orthorhombic Cs2P2Si (No. 72)
functional: r2SCANh
calculated band gap: 2.13 eV

tetragonal CdMg2O3 (No. 139)
functional: PBEsol0
calculated band gap: 3.45 eV

ZnCdSSe (Pmc21)
functional: MS0
calculated band gap: 1.70 eV
lab value: Cd0.5Zn0.5S0.5Se0.5 (wurtzite, P63mc): band gap 2.45 eV (film, 300 K, optical transmission)

trigonal Pb2S3Se3Ti (No. 156), in the Sn2TiS3Se3 lattice
functional: r2SCAN+D3(BJ)
calculated band gap: 0.00 eV

cubic AlCuNiTi (No. 216), external pressure of 8 GPa
functional: PBEsol+DMFT
calculated band gap: 0.00 eV

monoclinic AsBr2SbSn4 (No. 10)
functional: HSE06
calculated band gap: 0.00 eV

tetragonal HfO4V (No. 109)
functional: HSE06
remark: doubtful
calculated band gap: 2.19 eV

tetragonal AgAlMg2Se4 (No. 121), +2.4% isotropic strain within the (001) plane
functional: HSE06
calculated band gap: 2.73 eV